Calculated properties

At the GFN1-xTB (tight binding) level, Ge4Si3C [Pm] (remark: doubtful: it relaxed to a cell whose proportions differ from the given one's by over 8%) shows a V/N of 20.5 Å³/atom.
At the PET-MAD-S 1.6 (machine-learned potential) level, NaLuO2 [P63/mmc] (at 6 GPa) shows a V/N of 12.4 Å³/atom.
At the GGA-PBEsol level, MoTa5 [C2/m] shows a V/N of 17.2 Å³/atom.
At the SevenNet-0+D3(BJ) (machine-learned potential) level, NbLaSe4 [P2/c] shows a V/N of 25.8 Å³/atom.
According to r2SCAN meta-GGA, ordered In0.6Ga0.4P0.6Sb0.4 [R3m] has a V/N of 27.0 Å³/atom.
At the vdW-DF2 level, Cu5Si [Cmmm] shows a V/N of 13.2 Å³/atom.
According to GGA-PBEsol, AgScTe2 [P3m1] has a V/N of 28.1 Å³/atom.
At the r2SCAN meta-GGA level, ThCs2Br5I [I4mm] (+0.8% axial strain in the [100] direction) shows a V/N of 42.4 Å³/atom.
At the PET-OMat-S (machine-learned potential) level, Ba2HoSbO6 [Fm-3m] (remark: not the ground state) shows a V/N of 15.4 Å³/atom.
At the GGA-PBEsol level, Cd3BaS4 [P4/mmm] (under an applied pressure of 2 GPa) shows a V/N of 22.4 Å³/atom.
At the r2SCAN+rVV10 level, ordered PtS0.5Se1.5 [P-3m1] shows a V/N of 20.7 Å³/atom.
At the PET-OMAD-S (machine-learned potential) level, Ca3Si5 [P-62m] shows a V/N of 21.3 Å³/atom.
According to r2SCAN meta-GGA, VRuIr2O8 [Immm] has a V/N of 10.4 Å³/atom.
At the r2SCAN meta-GGA level, CuTi2ZrN [P4/mmm] shows a V/N of 14.6 Å³/atom.
According to BEEF-vdW, TiNb2Mo5 [I4/mmm] has a V/N of 16.4 Å³/atom.
At the GGA-PBEsol level, tetragonal TlInTe2 [I4/mcm] (at 3 GPa) shows a V/N of 28.8 Å³/atom. As measured, TlInTe2 (I4/mcm) at ambient pressure has a volume of 32.28 Å³/atom (diffraction).
At the SCAN level, InPdTi4C2 [P-6m2] shows a V/N of 13.9 Å³/atom.
According to optB88-vdW, Cs3Ga3Sb2AsH3 [R3] has a V/N of 27.7 Å³/atom.
At the SevenNet-l3i5 (machine-learned potential) level, Be2HF3 [C2] shows a V/N of 12.6 Å³/atom.
According to GGA-PBEsol, cubic LuH2 has a V/N of 10.2 Å³/atom. When it is measured, the volume is 10.62 Å³/atom (diffraction).
According to r2SCAN+D3(BJ), ordered Cs0.25K0.75Cl [Cmmm] has a V/N of 33.3 Å³/atom.
According to r2SCAN meta-GGA, Ti2Se [P4/nmm] has a V/N of 18.7 Å³/atom. In experiments on Ti2Se (Pnnm), the volume is 16.46 Å³/atom (diffraction).
According to r2SCAN meta-GGA, Y2SbO2 [I4/mmm] has a V/N of 19.6 Å³/atom.
At the HSE06+D3 level, PdS2Cl6 [P-1] (at 2 GPa) shows a V/N of 23.5 Å³/atom.